Formula	Space group	Case	Functional	Remark	Volume [Å³ per atom]	expt.
face-centered cubic lithium	-	-	PBEsol	-	19.7	volume = 21.35 Å³/atom (diffraction)
monoclinic Sc2GeSiO7	Cm, #8	-	SevenNet-l3i5 (machine-learned potential)	-	12.3	-
monoclinic SrCuOS	Pm, #6	-	MACE-MPA-0 (machine-learned potential)	-	18.0	-
tetragonal LiMg6AlO8	P4/mmm, #123	-	PET-OMat-S+D3(BJ) (machine-learned potential)	-	9.0	-
L12 MnPt3	Pm-3m	at 3 GPa	SevenNet-l3i5 (machine-learned potential)	-	15.0	MnPt3 (Pm-3m) at ambient pressure: volume = 14.80 Å³/atom (diffraction)
Zn5Se2Te3	R3m	-3.6% biaxial strain in the (0001) plane	MACE-MPA-0 (machine-learned potential)	-	26.0	-
triclinic TaNbO5	P1, #1	ordering with P1 symmetry, 33% of pairs unlike	optB88-vdW	doubtful: the cells may differ in a second way, such as a distortion that only some of them made, so their differences needn't come from the stated change	14.1	-
cubic gadolinium arsenide	Fm-3m, #225	-	r²SCAN+D3(BJ)	-	25.0	volume = 25.08 Å³/atom (diffraction)
WNbCo6	P-6m2	-	PBE	-	11.7	-
α-quartz SiO2	P3221	+1% uniaxial strain along [11-20]	non-SCC DFTB (tight binding)	-	12.4	unstrained SiO2 (P3221): volume = 12.58 Å³/atom (298 K, diffraction)
rhombohedral ordered Si0.5Ge0.4Sn0.1	R3m, #160	-	PBE	-	23.1	-
trigonal HgZn5Se3Te3	P3m1, #156	-	Stillinger-Weber (force field)	-	26.2	-
monoclinic ordered Sc0.6In0.4N	C2/m, #12	uniaxial strain ∥ [001]: +1%	PBEsol	-	11.8	-
monoclinic TiMoS3	P21/m, #11	-	GFN1-xTB (tight binding)	doubtful: it relaxed to a cell whose proportions differ from the given one's by over 8%	18.3	-
MgCd3Zn4O8	Pm	+0.75% uniaxial strain along [001]	PBEsol	-	13.4	-
ScAlO3	R3c	-	SevenNet-l3i5+D3(BJ) (machine-learned potential)	-	9.8	ScAlO3 (Pnma): volume = 9.30 Å³/atom (293 K, diffraction)